DFT (PBEsol) gives rock-salt lanthanum monoarsenide (No. 225) (+1.5% uniaxial strain along [110], other dimensions held) (remark: doubtful) a mean density of states in a window of roughly ±0.2 eV centred on EF of 0.112 states/eV per atom. RPBE predicts that SmLa (No. 166) (+1.5% uniaxial strain along [1-100]) has a mean density of states in a window of roughly ±0.2 eV centred on EF of 4.264 states/eV per atom, a spin polarisation near the Fermi level of 65.37 % and a maximum site-projected spin moment of 5.792 μ_B. WC gives Pd (Fm-3m) a mean density of states in a window of roughly ±0.2 eV centred on EF of 2.266 states/eV per atom, a Fermi velocity averaged over the Fermi surface of 2.761 10⁵ m/s, a Drude ħω_p (rms average over x, y and z) of 7.026 eV and a directionally averaged resistivity–mean free path product of 4.310 10⁻¹⁶ Ω m². Experiment gives it a plasma energy of 6.5 eV (crystalline, Drude fit). r2SCAN meta-GGA predicts that face-centered cubic platinum has a mean density of states in a window of roughly ±0.2 eV centred on EF of 1.747 states/eV per atom, a Fermi velocity averaged over the Fermi surface of 4.293 10⁵ m/s, a G_VRH of 54.93 GPa, an E_VRH of 154.5 GPa, a second-order elastic constant C11 of 334.4 GPa and a second-order elastic constant C12 of 244.4 GPa. In experiments on it, the shear modulus is 61 GPa (fcc), the Young's modulus is 173 GPa (fcc, 293 K), the C11 is 346.7 GPa (fcc, 298 K) and the C12 is 250.7 GPa (fcc, 298 K). DFT-LDA predicts that ordered Cd₀.₅Hg₀.₅Te (No. 187) (at 0.5 GPa) (remark: doubtful) has a mean density of states in a window of roughly ±0.2 eV centred on EF of 0.273 states/eV per atom. r2SCAN meta-GGA gives Ga₂NP (No. 160) (at 3 GPa) a mean density of states in a window of roughly ±0.2 eV centred on EF of 0.059 states/eV per atom. r2SCAN meta-GGA predicts that Nb₃Te₅Se (No. 8) has a mean density of states in a window of roughly ±0.2 eV centred on EF of 0.569 states/eV per atom. r2SCAN meta-GGA gives β-Sn-type indium(III) antimonide (+1.6% biaxial strain in the (001) plane, other dimensions held) a mean density of states in a window of roughly ±0.2 eV centred on EF of 0.403 states/eV per atom, a Fermi velocity averaged over the Fermi surface of 12.21 10⁵ m/s and an average in-plane stress (tensile positive) of 2.039 GPa. DFT (PBEsol) gives Li4AgCuBi2 (R3m) a mean density of states in a window of roughly ±0.2 eV centred on EF of 0.063 states/eV per atom. PBE+D3(BJ) predicts that NbSSe (No. 164) has a mean density of states in a window of roughly ±0.2 eV centred on EF of 0.886 states/eV per atom, a second-order elastic constant C11 of 163.0 GPa, a second-order elastic constant C12 of 54.65 GPa, a second-order elastic constant C13 of 15.77 GPa, a second-order elastic constant C33 of 58.29 GPa and a second-order elastic constant C44 of -8.25 GPa. DFT (PBE) predicts that GeSn5 (P3m1) (-4.5% uniaxial strain along [0001]) has a mean density of states in a window of roughly ±0.2 eV centred on EF of 0.101 states/eV per atom. DFT (PBEsol) predicts that RhZr (Pm-3m) (on the lattice of CuZr) has a mean density of states in a window of roughly ±0.2 eV centred on EF of 0.905 states/eV per atom and a Fermi velocity averaged over the Fermi surface of 5.746 10⁵ m/s. DFT (PBEsol) predicts that alpha-titanium (No. 194) has a mean density of states in a window of roughly ±0.2 eV centred on EF of 1.065 states/eV per atom and a Fermi velocity averaged over the Fermi surface of 2.757 10⁵ m/s. PBEsol+D3 predicts that β-tin germanium (No. 141) has a mean density of states in a window of roughly ±0.2 eV centred on EF of 0.396 states/eV per atom and a Fermi velocity averaged over the Fermi surface of 13.51 10⁵ m/s. WC predicts that Cd3Se2Te (Immm) has a mean density of states in a window of roughly ±0.2 eV centred on EF of 0.212 states/eV per atom. DFT (PBE) gives Ti₂HfCN₂ (No. 139) a mean density of states in a window of roughly ±0.2 eV centred on EF of 0.377 states/eV per atom. DFT-LDA predicts that delta-niobium mononitride has a mean density of states in a window of roughly ±0.2 eV centred on EF of 0.471 states/eV per atom, a G_VRH of 142.6 GPa, an E_VRH of 377.0 GPa and an energy difference ΔE with respect to the I41md phase of 129.3 meV per atom. Experiment gives it a shear modulus of 165 GPa (Voigt average of elastic constants measured by neutron scattering) and a Young's modulus of 400 GPa (sound velocity). DFT (PBEsol) predicts that Os₄Hg₃Si₃ (No. 12) has a mean density of states in a window of roughly ±0.2 eV centred on EF of 0.605 states/eV per atom. WC gives CaMgHf₂P₄ (No. 123) a mean density of states in a window of roughly ±0.2 eV centred on EF of 0.243 states/eV per atom. r2SCAN meta-GGA predicts that LaNi4Au (P-6m2) has a mean density of states in a window of roughly ±0.2 eV centred on EF of 0.789 states/eV per atom, a spin polarisation near the Fermi level of -56.70 % and a maximum site-projected spin moment of 0.373 μ_B. AM05 gives CoNiB2 (Pmn21) a mean density of states in a window of roughly ±0.2 eV centred on EF of 0.453 states/eV per atom. WC gives Co (cobalt metal) (No. 225) a mean density of states in a window of roughly ±0.2 eV centred on EF of 1.148 states/eV per atom, a Fermi velocity averaged over the Fermi surface of 3.756 10⁵ m/s, a spin polarisation near the Fermi level of -73.75 % and a maximum site-projected spin moment of 1.692 μ_B. Experimentally, Co (cubic close-packed (fcc), nanocrystalline, Fm-3m) has an ordered moment of 1.8 μB (film, 21.6 nm, for Co, 300 K, SQUID magnetometry). rSCAN predicts that NiW (No. 123) (+1.2% shear strain between [100] and [001]) has a mean density of states in a window of roughly ±0.2 eV centred on EF of 0.849 states/eV per atom, a strain energy per atom of 0.914 meV per atom and a shear stress σs of 1.903 GPa. DFT (PBE) gives CoTaN₂ (No. 187) a mean density of states in a window of roughly ±0.2 eV centred on EF of 0.956 states/eV per atom, a Fermi velocity averaged over the Fermi surface of 1.730 10⁵ m/s, a spin polarisation near the Fermi level of -36.82 % and a maximum site-projected spin moment of 2.202 μ_B.